DFT results

According to rev-vdW-DF2, Ba2LaSbO6 in C2/m (remark: doubtful: it includes the strain energy of another functional's geometry) has a formation energy of -2.83 eV/atom.
At the DFT (PBE) level, ordered In0.4Ga0.4Al0.2Sb in Cm shows a formation energy of -0.14 eV/atom.
According to DFT (PBE), L12 TiPd3 in Pm-3m (remark: doubtful: it includes the strain energy of another functional's geometry) has a formation energy of -0.63 eV/atom. In experiments on TiPd3 (P63/mmc), the formation enthalpy is -260 kJ/mol (powder, direct synthesis calorimetry).
According to DFT (PBEsol), VGaSb in P3_112 has a formation energy of -0.09 eV/atom.
At the DFT (PBE) level, WSn2 in P6_222 (remark: doubtful: it includes the strain energy of another functional's geometry) shows a formation energy of 0.54 eV/atom.
According to MACE-MPA-0 (machine-learned potential), MgCu2ZrC2 in P4/mmm has a formation energy of 0.06 eV/atom.
According to DFT-LDA, T-phase silver niobate has a formation energy of -2.21 eV/atom.
At the SevenNet-0 (machine-learned potential) level, Cd3Hg3S5Se in P3m1 shows a formation energy of -0.38 eV/atom.
According to optB88-vdW, Fe4Mn3Pt in P4/mmm (remark: doubtful: it includes the strain energy of another functional's geometry) has a formation energy of 0.08 eV/atom.
According to PET-MAD-S 1.6+D3(BJ) (machine-learned potential), ordered Li3LaCSe0.5S0.5 in Cm has a formation energy of -0.78 eV/atom.
According to RPBE, ZrHfTi2N4 in C2/m (remark: doubtful: it includes the strain energy of another functional's geometry) has a formation energy of -1.50 eV/atom.
According to MACE-MPA-0 (machine-learned potential), rhodium(III) oxide in R-3c has a formation energy of -0.81 eV/atom. Experimentally, Rh2O3 (phase not stated) has a formation enthalpy of -91.5 kcal/mol (298 K).
At the PET-OMat-S (machine-learned potential) level, CrW3 in Fm-3m shows a formation energy of 0.06 eV/atom.
At the DFT (PBEsol) level, LaTaO4 in P2/c shows a formation energy of -3.30 eV/atom.
At the rev-vdW-DF2 level, a nanosheet of 1T-hafnium diselenide in P-3m1 (1-layer slab) (remark: doubtful: it includes the strain energy of another functional's geometry) shows a formation energy of -1.33 eV/atom.
At the DFT (PBEsol) level, CaMg4Y in P-6m2 shows a formation energy of -0.09 eV/atom.
At the PBEsol+D3(BJ) level, Cs3BiAs2F18 in P-3 (remark: doubtful: it includes the strain energy of another functional's geometry) shows a formation energy of -2.48 eV/atom.
According to MACE-MPA-0+D3(BJ) (machine-learned potential), ordered BaZr0.5Ti0.5O3 in P4/mmm has a formation energy of -3.38 eV/atom.
At the AM05 level, MoVS2Te2 in P-6m2 (remark: doubtful: it includes the strain energy of another functional's geometry) shows a formation energy of -0.52 eV/atom.
According to MACE-MPA-0 (machine-learned potential), CuScSe2 in I-42d has a formation energy of -0.95 eV/atom.
At the PET-MAD-S 1.6 (machine-learned potential) level, a sheet of Hf2ZrSe3Te3 in Cm (1 layer) (remark: doubtful: it includes the strain energy of another functional's geometry) shows a formation energy of -1.27 eV/atom.
At the r2SCAN+D3(BJ) level, chalcopyrite BeSnP2 shows a formation energy of -0.29 eV/atom.
At the BLYP+D3 level, ordered In0.5Al0.5N in Cm (remark: doubtful: it includes the strain energy of another functional's geometry) shows a formation energy of -0.91 eV/atom.
According to DFT (PBEsol), L10 NiFe in P4/mmm has a formation energy of -0.05 eV/atom.
At the DFT (PBE) level, Ta4W2CN5 in Pm shows a formation energy of -0.77 eV/atom.
At the PET-MAD-S 1.6 (machine-learned potential) level, Cs2LiGaH4F2 in C2/m shows a formation energy of -1.20 eV/atom.
According to DFT (PBE), PdNiGeSi in Pmn21 has a formation energy of -0.41 eV/atom.
At the MACE-MPA-0 (machine-learned potential) level, TiSnO4 in P6_3mc shows a formation energy of -2.31 eV/atom.
At the DFT (PBEsol) level, Hf2Ti2C3N in R3m shows a formation energy of -1.21 eV/atom.
At the r2SCAN meta-GGA level, ordered Sn0.375Si0.375Ge0.25 in P1 shows a formation energy of 0.29 eV/atom.
According to r2SCAN meta-GGA, InAlO3 in R32 (remark: doubtful: it includes the strain energy of another functional's geometry) has a formation energy of -2.45 eV/atom.
At the AM05 level, HfZr2NbTi4Si8 in Pmm2 (remark: doubtful: it includes the strain energy of another functional's geometry) shows a formation energy of -0.59 eV/atom.